Task: estimate the PET-OMat-S (machine-learned potential) result for NbFeO3 (space group R-3c).
Answer: lowest ω_opt(Γ) (< 0 if imaginary) -87.46 1/cm

Task: estimate the HSE12s result for MgCd3O4 (space group Pmmm) (+1.5% biaxial strain in the (001) plane).
Answer: calculated smallest direct gap 1.619 eV

Task: estimate the hybrid DFT (HSE06) result for Hf6HgBi2 (space group P-62m) (on the lattice of Hf6ZnBi2).
Answer: DOS near E_F (about ±0.2 eV) 0.417 states/eV per atom

Task: estimate the DFT-PBEsol result for Ca4Au4AsPBi2 (space group P3m1).
Answer: calculated E_gap 0.0 eV

Task: estimate the DFT-PBEsol result for KRbCs4As2 (space group P-6m2).
Answer: calculated E_gap 0.0 eV

Task: estimate the TM result for Al2Ga2AsSb3 (space group C2) (remark: doubtful: the cell isn't fully relaxed).
Answer: atomic volume 27 A^3/atom

Task: estimate the DFT (r2SCAN) result for Sn2Nb (space group Fddd).
Answer: atomic volume 23 A^3/atom
In experiments on it, the volume is 22.12 Å³/atom (diffraction).

Q: What does hybrid DFT (HSE06) give for CdZn (space group Pm-3m)?
A: The atomic volume is 19 A^3/atom.

Task: estimate the DFT-PBEsol result for Ag2BaSiO3Se (space group Cmm2) (remark: doubtful: the gap is so narrow that the bands may be inverted).
Answer: hole effective mass m_h* harmonically averaged over directions 1.243 m_e

Task: estimate the PET-OMat-S+D3(BJ) (machine-learned potential) result for C3H5N5 (space group P21/c).
Answer: atomic volume 9 A^3/atom
As measured, it has a volume of 9.31 Å³/atom (295 K, diffraction).

Task: estimate the hybrid DFT (HSE06) result for Pb3GeS4 (space group Pmn21).
Answer: atomic volume 26 A^3/atom

Q: What does DFT-PBEsol give for HfMnRhCo (space group F-43m)?
A: The Debye temperature Θ_D from the average sound velocity is 315.7 K.

Q: What does evGW@r²SCAN give for Sc2Mg3O6 (space group R3m)?
A: The calculated smallest direct gap is 6.156 eV.

Task: estimate the TASK result for AlB4N5 (space group I-4m2) (biaxially strained by -0.5% in the (100) plane).
Answer: calculated smallest direct gap 4.712 eV

Q: What does DFT-PBEsol give for Ga2In2AsSb3 (space group P3m1) (remark: without LO-TO splitting)?
A: The highest-frequency Γ mode without LO–TO splitting is 212 1/cm.

Q: What does DFT (r2SCAN) give for NbCu3SeTe3 (space group R3m) (remark: without LO-TO splitting)?
A: The highest-frequency Γ mode without LO–TO splitting is 299 1/cm.